Simulation summary

CrFe5Al2 [I4/mmm, #139] by r²SCAN (remark: doubtful: it relaxed to a cell whose proportions differ from the given one's by over 8%) => C13 103.0 GPa, C33 250.9 GPa, C44 103.4 GPa, largest local magnetic moment (spin contribution) 2.737 μ_B, Poisson's ratio (Voigt–Reuss–Hill average) 0.314, longitudinal wave velocity of the polycrystalline aggregate 6.056 km/s
PdPt4Ni3 [I4/mmm] by PBEsol => ρ 16.53 g cm⁻³, nearest-neighbor distance averaged over all atoms 2.616 angstrom, a-axis length 3.808 angstrom, lattice parameter c 14.72 angstrom, Pd-site bond length averaged over the 12 nearest neighbours 2.702 angstrom
LaCr2Si2 [I4/mmm, #139] by r²SCAN+SOC (remark: not the ground state) => density of states N(E) averaged over approximately EF ± 0.2 eV 0.511 states/eV per atom, largest local magnetic moment (spin contribution) 2.851 μ_B, maximum absolute local orbital moment 0.019 μ_B
Nb6Cu7 [R-3m, #166] by PET-OMat-S (machine-learned potential) => volume per atom 15 Å3/atom
Cs2PbF2I4 [I4/mmm, #139] by r²SCAN => computed VBM–CBM gap 0.5 eV
Nb6WSi [Pm-3, #200] by SevenNet-0 (machine-learned potential) => bulk modulus B0 200 GPa
Ti4Ru [I4/m, #87] by r²SCAN => volume per atom 16 Å3/atom
Co4N [Pm-3m], at 16 GPa by WC => density of states N(E) averaged over approximately EF ± 0.2 eV 1.307 states/eV per atom, spin polarization near EF -75.59 %, largest local magnetic moment (spin contribution) 1.876 μ_B [lab value: Co4N (Pm-3m): ordered moment 1.48 μB (film, for Co, 300 K, XMCD)]
SrS3 [Aea2, #41], +1.2% isotropic strain within the (001) plane by SevenNet-l3i5 (machine-learned potential) (remark: doubtful: it relaxed to a cell whose proportions differ from the given one's by over 8%) => volume per atom 26 Å3/atom
KCuBi2O2Se2 [P-4m2, #115] by AM05 => computed minimum direct band gap 0.607 eV
B20 CrSi by OFR2 => density of states N(E) averaged over approximately EF ± 0.2 eV 1.028 states/eV per atom
Mg3Hg2Zn3S8 [P3m1] by r²SCAN => ΔEf -1.0 eV/atom
C9H7N3OS [P-1] by HSE06+D3 (remark: doubtful) => electron effective mass 6.48 m_0
TaW2Re4 [I4mm] by SCAN+rVV10 => ΔEf 0.0 eV/atom
ordered W0.5Mo0.5 [Cmm2, #35] by WC => computed VBM–CBM gap 0.0 eV
GaAl2P2As [P3m1, #156] by TPSS => hole effective mass (harmonic mean over directions) 0.253 m_0
Ni3GaC [Pm-3m] by HSE06 => density of states N(E) averaged over approximately EF ± 0.2 eV 0.291 states/eV per atom, GH 69.54 GPa, Young's modulus (Voigt–Reuss–Hill average) 188.6 GPa, C11 373.2 GPa, C12 141.6 GPa, C44 48.79 GPa
AgCuCoSn [Pmmm, #47], sheared by +1.5% between the [010] and [100] axes by r²SCAN => nearest-neighbor distance averaged over all atoms 2.624 angstrom, distance from copper to the closest atom in its first coordination shell 2.624 angstrom, distance from Cu to its farthest first-shell neighbor 2.906 angstrom
ScMo5 [C2/m, #12] by PBEsol (remark: without LO-TO splitting) => highest phonon wavenumber at q = 0 (without LO–TO splitting) 294 cm⁻¹
Re3Si [Fm-3m, #225] by r²SCAN (remark: without LO-TO splitting) => highest phonon wavenumber at q = 0 (without LO–TO splitting) 249 cm⁻¹
CdMnSe2 [R3m, #160] by SevenNet-0+D3(BJ) (machine-learned potential) (remark: not the ground state; without LO-TO splitting) => highest phonon wavenumber at q = 0 (without LO–TO splitting) 220 cm⁻¹
C2CdN2Se2 [P2_1/c, #14] by r²SCAN+D3(BJ) => Cd-site bond length averaged over the 4 nearest neighbours 2.517 angstrom
Pb2SiGe2 [Cm, #8] by r²SCAN => Pb-site bond length averaged over the 4 nearest neighbours 2.835 angstrom
ordered Sc0.8Ga0.2N [I-4m2, #119], cell parameters taken from In4GaN5 by OFR2 => computed VBM–CBM gap 2.3 eV
Co2Ni3Pt5Cu6 [P1, #1], P1 ordering, 41% unlike pairs by PBEsol => magnetic moment 0.3 μB/atom
Sc2Ge2O7 [Fd-3m] by HSE06 => computed VBM–CBM gap 5.6 eV
NS [P2_1/c, #14] by rev-vdW-DF2 => volume per atom 16 Å3/atom
MnFeNi4Ga2 [P4/mmm, #123], uniaxially strained by +3% along [001], zero transverse strain by HSE06 (remark: doubtful: it relaxed to a cell whose proportions differ from the given one's by over 8%) => magnetic moment 1.2 μB/atom
Ta4InGa [C2/m] by r²SCAN => density of states N(E) averaged over approximately EF ± 0.2 eV 0.786 states/eV per atom
C18H4Br4N4S4 [P-1], at 2 GPa by HSEsol => computed VBM–CBM gap 1.9 eV
HgMg2Te3 [Imm2, #44] by PBEsol => bulk modulus B0 38 GPa
CdMn3Se2Te2 [R3m, #160], cell parameters taken from CdZn3Se2Te2 by PBEsol+DMFT => largest persistent d-electron local moment in the paramagnet 4.801 μ_B, maximum short-time (τ = 0) d-shell moment 4.822 μ_B